Simulation summary

Task: estimate the SevenNet-0+D3(BJ) (machine-learned potential) result for cadmium zirconate (R3c).
Answer: cell volume per atom 13 Å³/atom

Q: What does MACE-MPA-0 (machine-learned potential) give for CuPbSrO3 (Imm2) (at 2.5 gigapascals)?
A: The cell volume per atom is 15 Å³/atom.

Task: estimate the PET-OMat-S (machine-learned potential) result for CoBa2HgO4 (P4/mmm) (+0.75% uniaxial strain parallel to [100]).
Answer: total energy per atom referenced to zero strain 0.245 meV per atom and uniaxial stress (tension positive) 0.566 GPa

Task: estimate the LDA result for Sn5Cd3O8 (Imm2) (remark: doubtful: the gap is so narrow that the bands may be inverted).
Answer: electron effective mass 1.58 m₀

Task: estimate the GGA-PBE result for GaAlCdTe4 (I-4).
Answer: hole effective mass (harmonic mean over directions) 0.312 m₀

Q: What does WC give for Ga3Nd (Pm-3m) (-1.6% (001) biaxial strain)?
A: The calculated band gap is 0.0 eV.

Q: What does GGA-PBE give for B33 ZrCu (+2% uniaxial strain parallel to [001])?
A: The mean density of states in a window of roughly ±0.2 eV centred on E_F is 0.968 states/eV per atom and the average Fermi velocity is 2.332 10⁵ m/s.

Task: estimate the GFN1-xTB (tight binding) result for 15R-SiC (R3m) (-1% biaxial strain in the (0001) plane).
Answer: cell volume per atom 11 Å³/atom
In the lab, unstrained SiC (P3m1) shows a volume of 10.33 Å³/atom (diffraction).

Task: estimate the vdW-DF-C09 result for Mg2SSe (P3m1).
Answer: hole effective mass (harmonic mean over directions) 0.794 m₀

Task: estimate the PET-OMat-S (machine-learned potential) result for Ta5V2C6Si (R3m) (+2% biaxial strain in the (0001) plane).
Answer: cell volume per atom 12 Å³/atom

Task: estimate the GGA-PBE result for α-quartz silica (P3221) (at 6 gigapascals) (remark: without LO-TO splitting).
Answer: maximum zone-center phonon frequency (no LO-TO splitting) 1115 1/cm
In the lab, SiO2 (P3221) at ambient pressure shows a highest zone-centre phonon of 1157 cm⁻¹ (1.5 K, infrared reflectivity fit).

Q: What does GGA-PBE give for vacancy-ordered double perovskite cesium tellurium iodide?
A: The cell volume per atom is 49 Å³/atom.